Calculations on CuO (P4_2/mmc, No. 131) with PBE yield a cell parameter a of 2.944 angstrom, a unit cell dimension c of 5.160 angstrom, a ρ_calc of 5.908 g cm⁻³, an average nearest-neighbour interatomic distance of 1.957 angstrom and a minimum nearest-neighbour distance of 1.957 angstrom. When CuO (tenorite, C2/c) is measured, the density is 6.509 g/cm³ (X-ray).
With r2SCAN+D3(BJ), we obtain for P substituting for S (next to 1 Mo and 2 W) in WMoS2Se2 (Cm) (1 in 12) a cell parameter a of 12.58 angstrom, a b-axis lattice constant of 3.247 angstrom, a unit cell dimension c of 5.624 angstrom, an average distance from the impurity site to the 3 nearest atoms of 2.419 angstrom and a change in average atomic volume of -0.916 %.
With PBEsol, we obtain for KIn3 (Fm-3m) a cell parameter a of 7.581 angstrom, a ρ_calc of 5.846 g cm⁻³, an average nearest-neighbour interatomic distance of 3.283 angstrom and a minimum nearest-neighbour distance of 3.283 angstrom.
Calculations on Al replacing Si (site 6 of 6) in TiSi6C7 (R3m, No. 160) (x_Al = 5.56%) with PBEsol yield a cell parameter a of 3.112 angstrom, a unit cell dimension c of 53.96 angstrom, an average distance from the impurity site to the 4 nearest atoms of 1.995 angstrom and a change in average atomic volume of 0.790 %.
Calculations on TaWN2 (Pmm2, No. 25) with r2SCAN yield a cell parameter a of 2.882 angstrom, a b-axis lattice constant of 2.909 angstrom and a unit cell dimension c of 5.021 angstrom.
Calculations on Ge2Si3 (Cm) with PBE yield a cell parameter a of 13.09 angstrom, a b-axis lattice constant of 3.955 angstrom and a unit cell dimension c of 9.661 angstrom.
With PBE, we obtain for ScGaAl2N4 (Cm, No. 8) a cell parameter a of 11.86 angstrom, a b-axis lattice constant of 3.244 angstrom, a unit cell dimension c of 5.619 angstrom, a ρ_calc of 3.919 g cm⁻³, an average nearest-neighbour interatomic distance of 1.934 angstrom and a conventional-cell β of 118.3 degrees.
Calculations on ZrScHg6 (P-6m2, No. 187) with r2SCAN yield a cell parameter a of 6.380 angstrom and a unit cell dimension c of 4.843 angstrom.
Calculations on a (110) slab of ScS (slab thickness of about 11 Å) with PBEsol yield a cell parameter a of 3.643 angstrom, a b-axis lattice constant of 5.153 angstrom, an average nearest-neighbour interatomic distance of 2.520 angstrom and a geometric thickness (center to center of the outermost atoms) of 9.312 angstrom.
Calculations on Ba2ZrTiO6 (P4mm, No. 99) with LDA yield a cell parameter a of 5.683 angstrom and a unit cell dimension c of 4.123 angstrom.
With LDA, we obtain for a (100) slab of TiIrO4 (~10 Å slab cut parallel to the {110} planes of the tetragonal parent structure) a cell parameter a of 3.037 angstrom, a b-axis lattice constant of 6.383 angstrom, an average nearest-neighbour interatomic distance of 1.905 angstrom and a geometric thickness (center to center of the outermost atoms) of 8.706 angstrom.
Calculations on Ga replacing In in elpasolite Cs2AgInCl6 (site fraction 1/4) with PBE yield a cell parameter a of 10.60 angstrom, an average distance from the impurity site to the 6 nearest atoms of 2.430 angstrom and a change in average atomic volume of -1.536 %.
Calculations on O replacing N (next to 4 Sc and 2 Y) in Y2Sc3N5 (Immm, No. 71) (site fraction 1/15) with r2SCAN yield a cell parameter a of 3.283 angstrom, a b-axis lattice constant of 4.693 angstrom, a unit cell dimension c of 16.50 angstrom, an average distance from the impurity site to the 6 nearest atoms of 2.367 angstrom and a change in average atomic volume of -0.424 %.
With r2SCAN, we obtain for Nb replacing Ti in TiMoN2 (P-6m2, No. 187) (x_Nb = 25%) a cell parameter a of 2.873 angstrom, a unit cell dimension c of 5.601 angstrom, an average distance from the impurity site to the 6 nearest atoms of 2.201 angstrom and a change in average atomic volume of 1.384 %.
With PBE, we obtain for hcp Al (P6_3/mmc, No. 194) a cell parameter a of 2.840 angstrom, a unit cell dimension c of 4.764 angstrom, a ρ_calc of 2.693 g cm⁻³, an average nearest-neighbour interatomic distance of 2.840 angstrom and a mean Al–neighbor distance (12 nearest neighbors) of 2.866 angstrom. Measurements on Al (Fm-3m) find a density of 2698 kg/m³ (293 K).
Calculations on Se replacing Sb in ordered In0.5Al0.5Sb (P-4m2, No. 115) (site fraction 1/16) with PBE yield a cell parameter a of 4.535 angstrom, a unit cell dimension c of 6.452 angstrom, an average distance from the impurity site to the 4 nearest atoms of 2.744 angstrom and a change in average atomic volume of 0.190 %.
Calculations on In replacing Hg in potarite (PdHg) (site fraction 1/16) with r2SCAN yield a cell parameter a of 3.053 angstrom, a unit cell dimension c of 3.789 angstrom, an average distance from the impurity site to the 12 nearest atoms of 2.908 angstrom and a change in average atomic volume of -0.049 %.
With r2SCAN, we obtain for Ir7Pt (Cmmm, No. 65) a cell parameter a of 5.460 angstrom, a b-axis lattice constant of 7.732 angstrom and a unit cell dimension c of 5.463 angstrom.
With PBE, we obtain for InGaAlAs3 (P3m1, No. 156) a cell parameter a of 4.162 angstrom and a unit cell dimension c of 10.22 angstrom.
Calculations on AgP2BiSe6 (R-3, No. 148) with PBE+D3(BJ) yield a cell parameter a of 6.638 angstrom, a unit cell dimension c of 38.91 angstrom, a ρ_calc of 5.721 g cm⁻³, an average nearest-neighbour interatomic distance of 2.336 angstrom and an average spacing between adjacent layers of 6.486 angstrom. When AgP2BiSe6 (R-3) is measured, a = 6.652, c = 39.615 Å (293 K, diffraction).
Calculations on SrZrO2 (R3m, No. 160) with r2SCAN yield a cell parameter a of 3.654 angstrom, a unit cell dimension c of 19.92 angstrom, a ρ_calc of 4.561 g cm⁻³, an average nearest-neighbour interatomic distance of 2.144 angstrom and a minimum nearest-neighbour distance of 2.007 angstrom.
With PBEsol, we obtain for CrB-type NiB a cell parameter a of 2.891 angstrom, a b-axis lattice constant of 7.305 angstrom, a unit cell dimension c of 2.970 angstrom, a ρ_calc of 7.361 g cm⁻³, an average nearest-neighbour interatomic distance of 1.935 angstrom and a minimum nearest-neighbour distance of 1.788 angstrom. Measurements on NiB (Cmcm) find a = 2.93 Å (oC8, on the paper's own axes) and a density of 7.13 g/cm³ (CrB type).
Calculations on Ga2Ta3 (P4/mbm) with PBEsol yield a cell parameter a of 6.829 angstrom, a unit cell dimension c of 3.474 angstrom, a ρ_calc of 13.98 g cm⁻³, an average nearest-neighbour interatomic distance of 2.547 angstrom and a minimum nearest-neighbour distance of 2.432 angstrom.
With r2SCAN, we obtain for In2AlP2Sb (P-3m1, No. 164) a cell parameter a of 3.820 angstrom and a unit cell dimension c of 10.20 angstrom.